Calculated properties

Within HSEsol, a nanosheet of ordered W<sub>0.5</sub>Mo<sub>0.5</sub>Se<sub>2</sub> (Pmma) (2 layers) is found to have a theoretical band-gap energy of 1.65 eV. When W0.5Mo0.5Se2 (monolayer, P63/mmc) is measured, the optical gap is 1.57 eV (monolayer, 300 K, photoluminescence).